the Ti-Li compound Ti3Li (P4/mmm) was studied in GGA-PBEsol, where its density of states within about 0.2 eV of the Fermi energy equals 1.343 states/eV per atom and its ⟨v_F⟩ equals 1.770 10⁵ m/s.
Bi2S2Se (R-3m) (+1.6% uniaxial strain along [1-100]) was studied in PET-OMat-S+D3(BJ) (machine-learned potential), where its mean atomic volume equals 26.8 Å3/atom.
Cd2Zn2SSe3 (R3m) was studied in GW (G0W0@HSE06), where its computed E_gap equals 1.95 eV.
Within LDA (VWN)+SOC, Pt3Cd (Pm-3m) (on the lattice of Pt3In) (remark: doubtful) is found to have a density of states within about 0.2 eV of the Fermi energy of 0.921 states/eV per atom and a ⟨v_F⟩ of 3.524 10⁵ m/s.
Nb6CuAg3 (Amm2) was studied in GGA-PBEsol (remark: doubtful: it relaxed to a cell whose proportions differ from the given one's by over 8%), where its formation energy equals 0.09 eV atom⁻¹.
the Sr-Sn compound SrSn5 (P6/mmm) was studied in GGA-PBEsol (remark: doubtful), where its density of states within about 0.2 eV of the Fermi energy equals 0.465 states/eV per atom.
Within HSE06 hybrid DFT, Zn2Si2PAs3 (C2) (+3% biaxial strain in the (001) plane, other dimensions held) is found to have a computed E_gap of 1.79 eV.
BeHgZnSe3 (Imm2) was studied in PET-OMAD-S (machine-learned potential), where its Hill shear modulus equals 25.87 GPa, its E_Hill equals 68.14 GPa, its ν (Hill average) equals 0.317, its polycrystalline longitudinal sound velocity equals 3.897 km/s, its polycrystalline shear wave velocity equals 2.017 km/s and its elastic Debye temperature θ_D equals 238.9 K.
Within DFT-LDA, the Rh-Ga compound RhGa3 (Pm-3m) (remark: doubtful) is found to have a ⟨v_F⟩ of 4.237 10⁵ m/s.
CdSnF6 (P312) was studied in r2SCAN meta-GGA, where its static ε_r equals 5.8.
the Nb-Ta-Mo compound NbTa2Mo (Fm-3m) (on the lattice of NbW2Mo) was studied in r2SCAN meta-GGA, where its nearest-neighbor distance averaged over all atoms equals 2.764 angstrom and its average nearest-neighbor distance at the 8-coordinate Ta site equals 2.764 angstrom.
Ba2N2F (C2/c) was studied in vdW-DF3-opt2, where its mean atomic volume equals 19.7 Å3/atom.
Within r2SCAN meta-GGA, ordered HfS0.5Se0.5Te (P3m1) is found to have a density of states within about 0.4 eV of the Fermi energy of 0.213 states/eV per atom.
Within HSE12s, RuRh2Pt (P4/mmm) is found to have a computed E_gap of 0.00 eV.
Within HSE06 hybrid DFT, the Ta-Ir compound TaIr3 (P63/mmc) is found to have a mean atomic volume of 14.6 Å3/atom. In the lab, TaIr3 (Pm-3m) shows a volume of 14.67 Å³/atom (diffraction).
β-Al2TiO5 (Cmcm) (-1.2% uniaxial strain along [010]) was studied in HSE06 hybrid DFT, where its computed min. direct gap equals 5.010 eV.